First-principles data

CdHg5S2Se4 in No. 1 (+1% biaxial strain in (001), no Poisson relaxation) was studied in DFT-PBEsol, where its calculated bandgap energy equals 0.00 eV. Within DFT-PBEsol, GaAsO4 in C2221 is found to have a lowest q = 0 optical phonon frequency ν_opt (minus sign if imaginary) of 64.10 1/cm. Within BLYP, AlGaPSb in No. 25 (remark: doubtful: the gap is so narrow that the bands may be inverted) is found to have a harmonic mean of the directional hole effective masses of 0.080 m₀. AuBC4N4 in No. 215 (keeping the CuBC4N4 lattice) was studied in DFT-PBEsol, where its calculated minimum direct energy gap equals 3.843 eV. Within DFT-r2SCAN, CuInSb2 in No. 10 (keeping the InAuSb2 lattice) is found to have an electronic DOS in a window of about ±0.2 eV centered on the Fermi energy of 0.472 states/eV per atom, a free-carrier plasma energy averaged over all directions of 6.188 eV and a ρ × λ (directional average) of 12.10 10⁻¹⁶ Ω m². Within DFT-HSE06, CoAuCu in P3m1 (+3% biaxial strain in the (11-20) plane) is found to have a calculated bandgap energy of 0.00 eV. HfZrCN in I41md was studied in r²SCAN+SOC, where its electronic DOS in a window of about ±0.2 eV centered on the Fermi energy equals 0.220 states/eV per atom. CGePb2 in No. 186 was studied in DFT-HSE06, where its heat of formation equals 1.09 eV per atom. Within DFT-PBEsol, Mo5Pt2Ti in No. 115 is found to have a volume of 15.2 Å^3/atom. Cr2V3W7 in No. 71 (+3.6% biaxial strain in (100), no Poisson relaxation) was studied in DFT-r2SCAN (remark: without LO-TO splitting), where its highest optical phonon frequency at Γ equals 287 1/cm. BaMg2O8P2 in No. 147 (keeping the SrMg2P2O8 lattice) was studied in DFT-r2SCAN, where its mean nearest-neighbour (NN) spacing equals 1.661 angstrom and its average Ba-site bond length (6 nearest neighbors) equals 2.680 angstrom. Ge3Si in No. 160 (+3% isotropic strain within the (0001) plane) was studied in GFN1-xTB (tight binding), where its ΔE vs. the undeformed cell equals 17.83 meV atom⁻¹ and its average in-plane normal stress (+ tensile, − compressive) equals 3.763 GPa. InNZr2 in No. 160 was studied in DFT (LDA) (remark: doubtful: it includes the strain energy of another functional's geometry), where its heat of formation equals -1.32 eV per atom. CaCu2ScSi2 in No. 164 (keeping the CaScCu2Ga2 lattice) was studied in DFT-r2SCAN, where its mean nearest-neighbour (NN) spacing equals 2.660 angstrom and its average Si-site bond length (10 nearest neighbors) equals 2.837 angstrom. Within DFT-r2SCAN, Be2Hg2ZnS5 in I-4m2 (-2.4% uniaxial strain along [110]) is found to have a calculated minimum direct energy gap of 1.361 eV. MgO6Ta2 in No. 12 was studied in SevenNet-l3i5 (machine-learned potential), where its lowest q = 0 optical phonon frequency ν_opt (minus sign if imaginary) equals -83.34 1/cm. Within DFT (LDA), AgGa2LiS4 in No. 121 (-1.2% isotropic strain within the (001) plane) (remark: without LO-TO splitting) is found to have a highest optical phonon frequency at Γ of 456 1/cm. Within DFT-HSE06, Mo2W5 in No. 166 (keeping the Ta2W5 lattice) is found to have a lowest q = 0 optical phonon frequency ν_opt (minus sign if imaginary) of 141.8 1/cm. CaPtSn in No. 129 was studied in DFT-r2SCAN, where its electronic DOS in a window of about ±0.2 eV centered on the Fermi energy equals 0.553 states/eV per atom. AgAlGeO4 in No. 82 was studied in MACE-MPA-0 (machine-learned potential), where its bulk modulus K equals 60 GPa. AgCdCuS4Sn in No. 82 was studied in DFT-r2SCAN (remark: without LO-TO splitting), where its highest optical phonon frequency at Γ equals 335 1/cm. CdHg2Te4Zn in No. 111 was studied in vdW-DF3-opt2 (remark: without LO-TO splitting), where its highest optical phonon frequency at Γ equals 164 1/cm. Within r²SCAN+rVV10+SOC, BaPb4SrTe6 in No. 12 is found to have a heat of formation of -0.93 eV per atom. Within MS-PBEl, Cs2N2Se in No. 166 is found to have a harmonic mean of the directional hole effective masses of 2.188 m₀. CuInSe4Si in No. 82 was studied in DFT-PBEsol, where its electron effective mass equals 0.15 m₀. Within DFT-PBEsol, C3GeMoTi in No. 156 (+1.6% isotropic strain within the (0001) plane) (remark: without LO-TO splitting) is found to have a highest optical phonon frequency at Γ of 743 1/cm. Within HSEsol, Cu8NiPt3 in No. 164 is found to have an electronic DOS in a window of about ±0.4 eV centered on the Fermi energy of 0.294 states/eV per atom. Within MACE-MPA-0 (machine-learned potential), Sc2AuZn in P4/mmm (remark: without LO-TO splitting) is found to have a highest optical phonon frequency at Γ of 179 1/cm. CuInS2 in No. 156 was studied in DFT (LDA) (remark: doubtful: the gap is so narrow that the bands may be crossed or inverted), where its calculated bandgap energy equals 0.13 eV. When CuInS2 (I-42d) is measured, the band gap is 1.5 eV (optical absorption and thermoreflectance). PbSbSc2 in No. 166 was studied in DFT (LDA), where its electronic DOS in a window of about ±0.2 eV centered on the Fermi energy equals 0.411 states/eV per atom and its mean Fermi speed equals 5.463 10⁵ m/s. AlBGa4N6 in No. 146 was studied in HSE06+BSE, where its n_BSE(589 nm) equals 2.308. Within rev-vdW-DF2, Ca2Cu4Te3Se in Cm (at 3 GPa) is found to have a volume of 21.9 Å^3/atom.